Formula, Space group, System, Functional, Result, experimental value
SnHgZn₂S₄, "I4̄2m, No. 121", under biaxial strain of -1% in the (001) plane, HSE, calculated smallest valence-to-conduction band gap at the same k-point 2.206 eV; directionally averaged hole effective mass (harmonic mean) 1.405 mₑ; strain energy per atom 0.865 meV/atom; ⟨σ_∥⟩ (tension positive) -0.520 GPa, -
LiO₂Br, "P4₂/ncm, No. 138", "+2.4% (001) biaxial strain, out-of-plane dimension fixed", DD-RSH-CAM, calculated smallest valence-to-conduction band gap at the same k-point 5.298 eV, -
gold(III) chloride (AuCl₃), "P2₁/c, No. 14", at a pressure of 8 GPa, evGW0@PBEsol, calculated smallest valence-to-conduction band gap at the same k-point 2.398 eV, -
GeSiO₄, "F4̄3m, No. 216", -, HSE, calculated smallest valence-to-conduction band gap at the same k-point 6.315 eV, -
C6H16Ga2Cl4N2, P-1, on the lattice of C6H16Al2Cl4N2, HSE06+D3, calculated smallest valence-to-conduction band gap at the same k-point 6.421 eV, -
triclinic strontium magnesium molybdate, -, -, HSE, calculated smallest valence-to-conduction band gap at the same k-point 3.613 eV; median photon energy hν for optical transitions 9.308 eV, "optical gap 2.7 eV (at room temperature, from the onset of optical absorption)"
tritin tetroxide (Sn₃O₄), "P2₁/c, No. 14", -, r²SCAN+rVV10, calculated smallest valence-to-conduction band gap at the same k-point 2.369 eV, -
thallium arsenic selenide (Tl₃AsSe₃), "R3m, No. 160", +1.5% uniaxial strain parallel to [11̄00], GW (G0W0 from PBEsol), calculated smallest valence-to-conduction band gap at the same k-point 0.945 eV, unstrained Tl3AsSe3 (R3m): band gap 1.3 eV
BaAl2ZrO6, P4/mmm, -, DSH, calculated smallest valence-to-conduction band gap at the same k-point 4.270 eV, -
LaAg3Sb2, P-3m1, -, HSE, calculated smallest valence-to-conduction band gap at the same k-point 0.760 eV, -
In₂Al₃AsP₄, "R3m, No. 160", "+1.6% (0001) biaxial strain, out-of-plane dimension fixed", HSE, calculated smallest valence-to-conduction band gap at the same k-point 1.779 eV; directionally averaged hole effective mass (harmonic mean) 0.283 mₑ; strain energy per atom 6.728 meV/atom; ⟨σ_∥⟩ (tension positive) 2.836 GPa, -
tin monoxide (SnO), "Pmn2₁, No. 31", +4.5% [100]/[001] shear strain, B3PW91, calculated smallest valence-to-conduction band gap at the same k-point 3.228 eV, unstrained SnO (P4/nmm): smallest direct gap 2.5 eV
UO₂H₂, "R3̄m, No. 166", -, DD-RSH-CAM, calculated smallest valence-to-conduction band gap at the same k-point 5.429 eV, -
Na2NiO2, Immm, -, HSEsol, calculated smallest valence-to-conduction band gap at the same k-point 3.550 eV, -
WMoS3Se, -, "sheet, +1% uniaxial strain in its plane, at right angles to a shortest lattice vector", GW (G0W0 from r²SCAN), calculated smallest valence-to-conduction band gap at the same k-point 2.575 eV, -
Ti₃S₅Te, "P31m, No. 157", at the lattice parameters of Hf₃S₅Te, HSE06+D3(BJ), calculated smallest valence-to-conduction band gap at the same k-point 1.086 eV, -
C₈H₁₉AlCl₂N₂, "P2₁, No. 4", -, DFT-LDA, calculated smallest valence-to-conduction band gap at the same k-point 4.321 eV, -
C₁₈H₁₈Br₂N₂O₂, "P1̄, No. 2", at a pressure of 1 GPa, r²SCAN+D3(BJ)-ATM, calculated smallest valence-to-conduction band gap at the same k-point 3.591 eV, -
In₄Sn₃PbTe₄, "Pm, No. 6", at the lattice parameters of In₄PbGe₃Te₄, HISS, calculated smallest valence-to-conduction band gap at the same k-point 0.449 eV, -
Mg₄HgPbSe₄Te₂, "Cm, No. 8", under biaxial strain of -1.5% in the (010) plane, SCAN+rVV10, calculated smallest valence-to-conduction band gap at the same k-point 1.628 eV, -
Rb₃ReO₄, "Imm2, No. 44", -, HSE, calculated smallest valence-to-conduction band gap at the same k-point 3.211 eV; median photon energy hν for optical transitions 8.795 eV, -
AlBiSe, Pnma, -, evGW0@PBEsol, calculated smallest valence-to-conduction band gap at the same k-point 1.473 eV; median photon energy hν for optical transitions 4.196 eV, -
Al₇AsSb₆, "I4̄m2, No. 119", -, HSE, calculated smallest valence-to-conduction band gap at the same k-point 1.554 eV, -
Y2SiCrO8, I-4, at 2 GPa, HSE, calculated smallest valence-to-conduction band gap at the same k-point 2.105 eV; median photon energy hν for optical transitions 7.397 eV, -